Computed values

Formula, Symmetry, System, Method, Remark, Result, lab value
tetragonal CsKWF6, No. 131, -, LDA, doubtful, DOS within ~0.4 eV of E_F 0.831 states/eV per atom, -
monoclinic PtNi3GeSi3, No. 6, "(010) biaxial strain, ε_∥ = +4.5%, ε_⊥ = 0", WC, -, DOS within ~0.2 eV of E_F 0.365 states/eV per atom, -
monoclinic GaAlNP, No. 8, -1.6% (001) biaxial strain, r²SCAN, -, elastic strain energy 5.609 meV per atom; average in-plane stress (σ_xx + σ_yy)/2 (tensile > 0) -3.744 GPa, -
monoclinic SnSi2O6, No. 5, -0.75% (001) biaxial strain, PET-OMAD-S (machine-learned potential), -, cell volume per atom 14 Å^3/atom, -
cubic K2O, No. 225, -, LDA, -, cell volume per atom 20 Å^3/atom, volume 22.22 Å³/atom (diffraction)
orthorhombic TiGeSi, No. 43, -, GGA-PBE, -, cell volume per atom 15 Å^3/atom, -
tetragonal Sr2TiMoO6, No. 87, "(110) biaxial strain, ε_∥ = +2%, ε_⊥ = 0", HSE, -, calculated E_g 0.0 eV, -
trigonal Co2RhPt, No. 156, in the Ru2RhPt lattice, optB88-vdW, -, magnetic moment per atom 1.1 μB per atom, -
rhombohedral K4ZnCSe, No. 160, -1% (0001) biaxial strain, GGA-PBE, doubtful, DOS within ~0.2 eV of E_F 0.078 states/eV per atom, -
rhombohedral KRbCu2O3, No. 166, -, GGA-PBE, -, DOS within ~0.2 eV of E_F 0.517 states/eV per atom; Hill-averaged shear modulus G_H 6.33 GPa; Hill-averaged Young's modulus 17.24 GPa; elastic stiffness constant C11 76.74 GPa; elastic stiffness constant C12 58.96 GPa; elastic stiffness constant C13 -8.27 GPa, -
hexagonal CdS, No. 186, in the CdSe lattice, GGA-PBEsol, -, hole eff. mass (directional harmonic avg.) 0.292 m_0; Hill-averaged shear modulus G_H 19.38 GPa; Hill-averaged Young's modulus 48.34 GPa; elastic stiffness constant C11 59.48 GPa; elastic stiffness constant C12 20.90 GPa, "unstrained CdS (P63mc): hole mass 0.8 m_e (300 K), shear modulus 15 GPa, Young's modulus 45 GPa, C11 86.5 GPa; unstrained CdS (hexagonal, P63mc): C12 53.2 GPa (single crystal, constant electric field)"
hexagonal Sr3ReH7, No. 194, -, GGA-PBE, -, hole eff. mass (directional harmonic avg.) 2.332 m_0, -
NbVO5, Cm, at 4 GPa, GGA-PBE, -, cell volume per atom 13 Å^3/atom, -
orthorhombic LaTi2NbO7, No. 63, -, GGA-PBE, -, DOS within ~0.4 eV of E_F 0.508 states/eV per atom; degree of spin polarisation around E_F 67.47 %; highest spin magnetic moment among all atomic sites 0.586 μB, -
TiTa2CN2, P-6m2, -, PET-OMat-S (machine-learned potential), -, "elastic stiffness constant C44 133.1 GPa; Poisson's ratio (Voigt–Reuss–Hill average) 0.246; speed of sound (longitudinal, polycrystalline) 6.680 km s⁻¹; polycrystalline transverse sound velocity 3.877 km s⁻¹; θ_D from the mean sound velocity 579.5 K", -
rhombohedral ordered Si0.5Ge0.25Sn0.25, No. 160, -, PET-MAD-S 1.6 (machine-learned potential), -, cell volume per atom 24 Å^3/atom, -